First-principles data

4H-SiC [P63mc], (10-10) surface, 10.7 Å film, hydrogen-capped by DFT-PBEsol → ionization potential 4.8 eV
GeSiCSn [R3m], (11-20) surface, 5.6 Å film by DFT-PBEsol → density of states within about 0.2 eV of the Fermi level 0.439 states/eV per atom
α-GeSe [Pnma], sheet, 1 layer by DFT (LDA) → ionization potential 4.8 eV [measured: GeSe (orthorhombic (GeS-type, Pnma)): ionisation energy 5.47 eV (photoemission)]
VMoB4 [Pmmm], neutral B vacancy (site 2 of 2), 24-atom cell by DFT-PBEsol → density of states within about 0.4 eV of the Fermi level 0.391 states/eV per atom